orthorhombic SnGe (Pmma), (001)-oriented surface, d_slab = 6.2 Å, hydrogen termination / PBE (remark: doubtful: it includes the strain energy of another functional's geometry) / γ (relative to bulk and molecular H2): 0.806 J/m2
monoclinic WMoSi4 (C2/m), (100)-oriented surface, 15.6 Å slab / PBE / vacuum work function: 4.5 eV
InGaN2 (Pmn21), (100) surface, 5.0 Å film / HSE06@PBE / theoretical VBM–CBM gap: 1.6 eV [measured: In0.5Ga0.5N (alloy, wurtzite, P63mc): band gap = 1.75 eV (film, 295 K, optical absorption)]
t-HfO2, (101)-oriented surface, 11.9 Å slab / WC (remark: doubtful: it includes the strain energy of another functional's geometry) / surface energy γ: 1.3 J/m2
In2GaAlN4 (Cm), (010) surface, 8.4 Å film / PET-OMat-S (machine-learned potential) / surface energy γ: 1.4 J/m2
monoclinic LuTaO4 (P2/c), Hf-for-Ta substitution (Hf_Ta), 1/4 substitution / PBE / largest single-site spin moment (m_max): 0.151 Bohr magnetons
FeB-type TiSi, (001)-oriented surface, 7.5 Å slab / vdW-DF-C09 / density of electronic states g(E) within roughly 0.2 eV on either side of the Fermi level: 1.054 states/eV per atom
hcp Na, (0001)-oriented surface, 6.2 Å slab / PBEsol / density of electronic states g(E) within roughly 0.2 eV on either side of the Fermi level: 0.480 states/eV per atom
trigonal SrCdSnH2 (P3m1) / PET-OMat-S (machine-learned potential) / minimum optical phonon frequency ω_min at the Γ point (imaginary modes negative): 38.25 cm-1
tetragonal MoGeSi (I4mm), (110)-oriented surface, 11.4 Å slab / WC (remark: doubtful: it includes the strain energy of another functional's geometry) / surface energy γ: 2.1 J/m2
VNi2, (001) film, about 8 Å thick, with Pt for the outermost Ni / PBE / vacuum work function: 5.1 eV
In3Ga2P5 (I-4m2), (100) surface, 8.2 Å film / PBE / ionization potential: 5.2 eV
BN (P-6m2), neutral N vacancy (site 1 of 2), 48-atom cell, B-rich / PET-OMat-S (machine-learned potential) (remark: doubtful: it includes the strain energy of another functional's geometry) / energy of formation: 4.5 eV
tetragonal Au3CuIn2 (P4mm) / PBEsol / V/N: 18 Å³ per atom
rhombohedral Li2MgAg4Zn (R-3m) / r2SCAN (remark: doubtful: it includes the strain energy of another functional's geometry) / enthalpy of formation: -0.2 eV/atom
CoSi2, (111) surface slab, approximately 12 Å thick, with Cu on the outermost Si sites / LDA / theoretical VBM–CBM gap: 0.0 eV
BiSb3Se2Te4 (Cm) / MACE-MPA-0+D3(BJ) (machine-learned potential) / incompressibility: 34 GPa
GaTaO4 (I41/amd), (110) surface, 9.1 Å film / PBEsol / ionization potential: 7.6 eV
monoclinic In2ScAlN4 (Cm), (010)-oriented surface, 6.9 Å slab / r2SCAN / E_vac − E_CBM: 3.5 eV
PdTa2S3Se3 (Cm), sheet, 2 layers / LDA (remark: doubtful) / vacuum work function: 5.7 eV
trigonal Cu2InAlO4 (P-3m1), (11-20)-oriented surface, 7.7 Å slab / PBE+D3 / ionization potential: 4.4 eV
rock-salt PbSe (Fm-3m), (001)-oriented surface, 12.2 Å slab / HSE06@PBE / E_vac − E_CBM: 3.4 eV [measured: PbSe (Fm-3m): electron affinity = 4.2 eV]
tetragonal PbSn4Se5 (I4/mmm), (110)-oriented surface, 9.0 Å slab / rVV10 / E_vac − E_CBM: 4.0 eV
monoclinic TiNbCu2 (P2/m) / PBEsol / separation of the closest pair of atoms: 2.631 Å